First-principles data

Ga5P2As3 (Imm2), (100) surface, 3.9 Å film by r²SCAN => IP 5.61 eV
AlTaO4(001) surface (C2/m, monoclinic), 6.2 Å film by GGA-PBEsol => surface energy σ 0.88 J m⁻²
ordered Cs0.6K0.4Cl(110) surface (P4/mmm, tetragonal), 11.5 Å film by BLYP (remark: doubtful) => computed energy gap 4.60 eV
GeC (R-3m, rhombohedral) by HSEsol => computed energy gap 1.11 eV
CdHgZn3S5 (R3m), (11-20) surface, 5.9 Å film by GGA-PBE => electron affinity 3.66 eV
TiZrNTe2 (R3m, rhombohedral), freestanding sheet, 3 layers by PBE+D3(BJ) => cleavage energy 0.60 J m⁻²
Sn3PtSe8 (P-3m1, trigonal), neutral antisite Pt on the Sn sublattice (site 2 of 2), 36-atom cell by DFT-LDA => maximum atom-resolved spin moment 0.000 μB
FeCoB2, (010)-oriented slab, about 8 Å thick (on the ordered crystal's own axes), with Mn for the outermost Fe by GGA-PBEsol => nearest-neighbor distance averaged over all atoms 1.917 Å, vertical height h between the lowest and highest atoms 6.913 Å, separation between a replacement atom and the closest atom in the rest of the thin film 2.097 Å
ordered Ge0.125Si0.875 (P-43m, cubic), neutral antisite Si on the Ge sublattice, 32-atom cell by GFN1-xTB (tight binding) => computed widest DOS gap near the Fermi level EF 0.314 eV, computed energy separation between the highest filled and lowest empty states 0.314 eV
RuNiSi4(101) surface (P4/mmm, tetragonal), 12.8 Å film by r²SCAN => WF 5.13 eV
Sn2AsBr (Pmn21), sheet, 1 layer by rev-vdW-DF2 => IP 5.35 eV
SnGeSb2Te5(010) surface (Cm, monoclinic), 12.4 Å film by HSEsol => computed energy gap 0.79 eV
anatase-type SnO2 (I41/amd), Nb substituting for Sn, 1 in 10 by GGA-PBE => computed widest DOS gap near the Fermi level EF 1.490 eV, computed energy separation between the highest filled and lowest empty states 0.000 eV [lab value: undoped SnO2 (rutile, P42/mnm): band gap = 3.8 eV (powder, UV-vis-NIR diffuse reflectance)]
ordered Hf0.5Zr0.5Si (Pmc21, orthorhombic) by PET-MAD-S 1.6 (machine-learned potential) => G_VRH 89.85 GPa, aggregate Young's modulus Y (VRH) 220.2 GPa
Si3GeSn2(11-20) surface (P3m1, trigonal), 8.4 Å film, hydrogen-capped by GGA-PBE => excess energy per unit surface area vs. the bulk and free H2 molecules 0.202 J m⁻²
TiAl2 (Cmmm, orthorhombic) by GGA-PBE => cell parameter a 3.936 Å, lattice constant b 12.17 Å, lattice parameter c 3.999 Å [lab value: a = 3.959, b = 12.094 Å (diffraction, on the paper's own axes)]
SnSiTe (P4/nmm), Br substituting for Te, 1 in 8 by DFT-LDA (remark: doubtful: it includes the strain energy of another functional's geometry) => substitution energy E_sub -1.21 eV
Bi2ScTiO6 (R3, rhombohedral) by GGA-PBEsol => formation energy -2.25 eV per atom
GaAl2N3 (P3m1), neutral Li interstitial, 24-atom cell by PBE0 (remark: doubtful) => total spin magnetic moment of the cell 0.000 μB, maximum atom-resolved spin moment 0.000 μB
ordered Ge0.5Si0.5O2(010) surface (Cmmm, orthorhombic), 15.3 Å film by HSE06@PBE => electron affinity 5.01 eV
TaWC(11-20) surface (P3m1, trigonal), 6.1 Å film by r2SCAN+rVV10 => surface energy σ 4.00 J m⁻²
ordered Ta0.5Nb0.5Bi (Pc, monoclinic) by r²SCAN (remark: doubtful: it includes the strain energy of another functional's geometry) => mixing enthalpy with respect to I41md NbBi and I41md TaBi -2.622 meV per atom
RhNi (P-6m2) by LDA (VWN) => near-Fermi-level density of states (DOS, window half-width ≈ 0.4 eV) 1.627 states/eV per atom, spin polarisation near the Fermi level -21.47 %, maximum atom-resolved spin moment 0.805 μB
TiWCr2C2 (P4mm), (110) surface, 8.5 Å film by RPBE (remark: doubtful: it includes the strain energy of another functional's geometry) => surface energy σ 1.74 J m⁻²